Simulation summary

HSEsol run on AgAlTe2 (#122) finished: mean atomic volume = 29.8 Å³/atom [observed: volume = 29.31 Å³/atom (diffraction)]
PBEsol run on HfSn (#198) finished: mean atomic volume = 21.9 Å³/atom [observed: volume = 21.88 Å³/atom (diffraction)]
r²SCAN run on VGe (P213) finished: mean atomic volume = 14.2 Å³/atom
r²SCAN run on ScTa2C3 (#71) finished: mean atomic volume = 11.4 Å³/atom
r²SCAN run on BaLaSi2 (#63) finished: mean atomic volume = 29.7 Å³/atom
r²SCAN run on Mg2AsN3 (#36) finished: mean atomic volume = 12.0 Å³/atom
r²SCAN run on FeCo8 (I4/mmm) finished: mean atomic volume = 10.9 Å³/atom
r²SCAN run on WAlGe (#153) finished: mean atomic volume = 14.9 Å³/atom
r²SCAN run on SrS3 (Pmma) finished: mean atomic volume = 24.0 Å³/atom
r²SCAN run on BaPbF4 (#123) finished: mean atomic volume = 18.5 Å³/atom
r²SCAN run on LaSi (#63) finished: mean atomic volume = 25.8 Å³/atom [observed: LaSi (Pnma): volume = 25.16 Å³/atom (diffraction)]
r²SCAN run on Ba3MgTaNbO9 (P3m1) finished: mean atomic volume = 13.7 Å³/atom
r²SCAN run on TlInS2 (#166) finished: mean atomic volume = 24.2 Å³/atom [observed: volume = 23.39 Å³/atom (diffraction)]
r²SCAN run on HfSb (P213) finished: mean atomic volume = 22.1 Å³/atom
r²SCAN run on Zr5Ge3 (#193) finished: mean atomic volume = 19.9 Å³/atom
r²SCAN run on Co4Rh4Si (#139) finished: mean atomic volume = 12.5 Å³/atom
r²SCAN run on TiNiSi-type MnCoSi finished: mean atomic volume = 12.0 Å³/atom [observed: volume = 12.27 Å³/atom (diffraction)]
r2SCAN+rVV10 run on Sc5GaTe4 (#87) finished: mean atomic volume = 24.5 Å³/atom
r2SCAN+rVV10 run on Ba3Sn2P4 (#14) finished: mean atomic volume = 30.8 Å³/atom [observed: volume = 30.63 Å³/atom (diffraction)]
r²SCAN run on C54 TiGe2 (#70) finished: mean atomic volume = 15.8 Å³/atom [observed: volume = 15.97 Å³/atom (diffraction)]
r²SCAN run on Ca3AsBr3 (#221) finished: mean atomic volume = 29.7 Å³/atom
r²SCAN run on Fe4Co5 (#139) finished: mean atomic volume = 11.4 Å³/atom
r²SCAN run on La2HgO4 (#62) finished: mean atomic volume = 18.4 Å³/atom
r²SCAN run on luzonite-type Ga0.75Al0.25As finished: mean atomic volume = 22.8 Å³/atom